compound	space group	system	functional	calculated lowest direct band-gap energy E_dir [eV]	measured
PtPdF8	C2	+1% uniaxial strain along [100]	HSE06@PBE	2.429	-
Cu6Na3K3As4	Cm	-2.25% (001) biaxial strain, out-of-plane dimension fixed	DFT-PBEsol	0.663	-
t-hafnium(IV) oxide	-	uniaxial [001] strain of +1%, laterally clamped	HSE06@PBE	6.555	unstrained HfO2 (monoclinic, P21/c): smallest direct gap 5.61 eV (powder, 300 K, diffuse reflectance)
ordered In0.5Al0.5Sb	R3m	uniaxial [0001] strain of -3%, laterally clamped	DFT-PBEsol	0.406	-
GaAlSb2	P3m1	-1.5% biaxial strain in the (10-10) plane, other dimensions held	DFT-r2SCAN	0.788	-
SnHfMg4Si2N8	P1	in the Mg4SnGeSi2N8 lattice	DFT-PBEsol	3.135	-
tetragonal lead tungsten oxide	-	at a pressure of 6 GPa	HSEsol	4.215	PbWO4 (I41/a) at ambient pressure: optical gap 4.3 eV (exciton peak from polarized reflectivity)
ZnCdMg2Te4	P3m1	-	PBE0@PBE	2.677	-
ScBa2NbO6	P4/mmm	-	TPSS	0.796	-
Al2GaAs3	P3m1	+1.5% (0001) biaxial strain, out-of-plane dimension fixed	GLLB-SC	1.565	-
CuAu-ordered GaAlAs2	P-4m2	+1% biaxial strain in the (001) plane	HSE06@PBE	1.419	-
LaYAl2O6	P4/mmm	-	optB88-vdW	3.345	-
ZrTiCa2O6	P4/mmm	-	DFT-HSE06	4.059	-
zinc blende carborundum	-	(110)-plane biaxial strain: -3%	PBEsol0	6.034	unstrained SiC (3C, F-43m): smallest direct gap 6.0 eV (298 K)
GaInO3	R-3	uniaxially strained by -1.6% along [1-100]	DFT-HSE06	3.260	unstrained GaInO3 (β-Ga2O3 type, C2/m): band gap 3.3 eV (approximate)
Y2La4O9	C2/m	-	DFT-PBEsol	3.899	-
B6N5P	Cm	+2% biaxial strain in the (010) plane	HSE06@PBE	2.883	-
Ge2ZrTiO6	I4mm	-	DFT-PBE	2.739	-
Mo2S3Se	Pmn21	-1.5% biaxial strain in the (010) plane	HSE06@PBE	1.550	-
ordered SiAs0.5P0.5	-	isolated sheet	DFT-HSE06	2.542	-
LuRbAsI	R3m	at a pressure of 2 GPa	PBE+D3(BJ)	1.964	-
ordered Si0.3Ge0.7	R3m	-	rev-vdW-DF2	0.309	-
ordered MoTe0.75S1.25	Cm	-	HSE06@PBE	1.415	-
ordered AlSb0.5As0.5	R3m	(0001)-plane biaxial strain: -0.8%	MS2	0.986	-